DFT results

SiBr2 (space group P-1) / r²SCAN+D4 / atomic volume: 32 Å3/atom [measured: SiBr2 (C2/c): volume = 34.42 Å³/atom (250 K, diffraction)]
PbCsAs (space group Pmn21) / r²SCAN+rVV10 / atomic volume: 37 Å3/atom
LuBr3 (space group R-3) / r²SCAN+D4 / atomic volume: 34 Å3/atom
PtRhO4 (space group P2/m) / r2SCAN / atomic volume: 11 Å3/atom